Simulation summary

Compound	Space group	System	Method	Remark	Result	experiment
Ti2SnO6	C222	-	MACE-MPA-0 (machine-learned potential)	-	lowest optical phonon at the zone centre (negative if imaginary) -58.24 cm⁻¹	-
LiZnF3	Cmcm	pressurized to 8 GPa	PBEsol+D3(BJ)	-	theoretical smallest direct gap 5.297 eV	-
H2HgSnO4	Pmc21	ε_biax = -1% in the (001) plane	DFT-r2SCAN	-	longest distance from Hg to its first shell of neighbours 2.691 Å; strain normal to the (001) plane 0.988 %	-
β-gallium telluride	-	-	PBE+D3(BJ)	-	volume 30 Å³/atom	GaTe (C2/m): volume 29.94 Å³/atom (diffraction)
AgBiO2	P4mm	pressurized to 6 GPa	DFT-r2SCAN	-	volume 14 Å³/atom	-
YAgOS	I-4m2	pressurized to 6 GPa	PET-MAD-S 1.6 (machine-learned potential)	-	volume 17 Å³/atom	-
BaFe2TiO6	R3	-	DFT-PBEsol	-	largest spin moment on one atom 3.621 μB	-
NbMoReWS8	Pmm2	(010) plane strained biaxially by +2%, remaining dimensions unchanged	r²SCAN+rVV10	-	theoretical band gap 0.0 eV	-
BaCaTi2O6	I-42m	-	rigid-ion Morse (force field)	doubtful	volume 12 Å³/atom	-
Ta2ZnSi	Pmmm	on the lattice of Ta2ZnGe	SCAN	doubtful	mean Fermi velocity 5.774 10⁵ m/s	-
lanthanum lutetium oxide	P3m1	ε_biax = -0.8% in the (0001) plane	DFT-PBEsol	-	theoretical band gap 4.0 eV	unstrained LaLuO3 (perovskite, Pnma): optical gap 5.6 eV
ordered Mg0.5Zn0.5Te	P3m1	ε_biax = +4.5% in the (11-20) plane	HSE06@PBE	-	theoretical smallest direct gap 1.679 eV	-
GeSiN2O	P21	ε_biax = -3% in the (100) plane	DFT-PBEsol	-	hole mass (harmonic mean over directions) 1.652 m_e	-
stannite silver zinc tin sulfide	-	-	DFT-PBEsol	-	volume 22 Å³/atom	-
AlPN2	P-6m2	in the AlBN2 lattice	DFT (LDA)	-	density of states within about 0.2 eV of the Fermi level 0.328 states/eV per atom; mean Fermi velocity 6.914 10⁵ m/s	-
indium oxide	P-3m1	-	DFT-PBEsol	-	volume 12 Å³/atom	In2O3 (R-3c): volume 12.61 Å³/atom (diffraction)
alpha-sodium aluminate	-	-	DFT-PBE	-	mean electron effective mass 0.38 m_e	-
B2 CoAl	Pm-3m	-	DFT-PBEsol	-	density 6.357 g/cm³; mean distance to the nearest neighbour 2.443 Å; lattice constant a 2.821 Å; mean distance from the Co site to its 8 nearest neighbours 2.443 Å	density 6.07 g/cm³ (pycnometric), a = 2.862 Å (CsCl type)
zinc-blende aluminum antimonide	-	pressurized to 0.5 GPa	GW (G₀W₀@PBE)	-	theoretical band gap 1.8 eV	AlSb (F-43m) at ambient pressure: band gap 1.62 eV (300 K)
MnFe2	P-3m1	-0.75% biaxial strain in the (0001) plane	DFT (LDA)	-	theoretical band gap 0.0 eV	-
CdZnSSe	P3m1	at 4 GPa	PET-OMAD-S (machine-learned potential)	-	volume 22 Å³/atom	-
InGaNAs	Pm	+1% uniaxial strain parallel to [010]	DFT-PBEsol	-	density of states within about 0.2 eV of the Fermi level 0.099 states/eV per atom; energy relative to the unstrained cell 0.528 meV/atom; uniaxial stress, positive in tension 1.024 GPa	-
zirconium ditelluride	-	sheet	DFT-PBEsol	-	density of states within about 0.2 eV of the Fermi level 0.339 states/eV per atom	-
face-centered cubic cobalt	-	ε_biax = +2.4% in the (001) plane	EAM (force field)	-	volume 12 Å³/atom	unstrained Co (Fm-3m): volume 11.17 Å³/atom (diffraction)